According to HSE06, Ag3NbSe2Te2 (space group #42) (with the lattice vectors of K3NbSe2Te2) has a computed direct gap E_g,dir of 1.993 eV and a hole eff. mass (directional harmonic avg.) of 0.703 m_0.

At the DD-RSH-CAM level, LiAgMoO4 (lithium silver molybdenum oxide) (space group #82) shows a computed direct gap E_g,dir of 6.222 eV.

According to N12-SX, CdI2-type SnSe2 (biaxially strained by +0.75% in the (10-10) plane) has a computed direct gap E_g,dir of 1.900 eV and a hole eff. mass (directional harmonic avg.) of 0.430 m_0. In the lab, unstrained SnSe2 (P-3m1) shows a smallest direct gap of 1.62 eV (optical measurement).

According to LDA, SnMo3S7Te (space group #156) (remark: doubtful: the gap is so narrow that the bands may be crossed or inverted) has a computed direct gap E_g,dir of 0.671 eV.